First-principles data

formula; space group; system; theory; calculated smallest valence-to-conduction band gap at the same k-point [eV]; experiment
B2NP; R3m; (11-20) slab, 5.8 Å slab; PBEsol; 1.129; -
Ga3In2P5; Imm2; (100) slab, 6.0 Å slab; PBE0@PBE; 2.141; Ga0.6In0.4P (alloy, F-43m): optical gap = 1.85 eV (continuous film 3-3.5 nm thick on GaP(111), made by In ion implantation and annealing, optical absorption edge extrapolation)
AgTlTe; Pnma; -; HSE06@PBE; 1.201; -
alpha-quartz GeO2; P3121; (0001) slab, 7.7 Å slab; HSEsol; 4.232; bulk GeO2 (hexagonal, quartz type, P3121): band gap = 6.6 eV
Tl3As5O9; P31m; -; PBE0@PBE; 4.754; -
InAgCl4; C2/m; ultrathin sheet, layer number N = 1; HSE06; 3.513; -
LiSbTe2; R-3m; -; LDA; 0.699; -
Li2GaAlO4; C2/m; -; r2SCAN; 5.506; -
MoWS4; Pmma; ultrathin sheet, 4 ML; optB88-vdW; 1.539; bulk MoWS4 (alloy, P63/mmc): smallest direct gap = 1.85 eV (photoluminescence)
Sb4S3Te3; Cm; ultrathin sheet, 2 ML; revPBE+D3; 0.373; -
β-Si3N4; -; -; PBEsol; 4.323; Si3N4 (c (cubic), Fd-3m): band gap = 4.8 eV
Mo2S3Se; P2/m; ultrathin sheet, layer number N = 1; HSE06@PBE; 2.229; -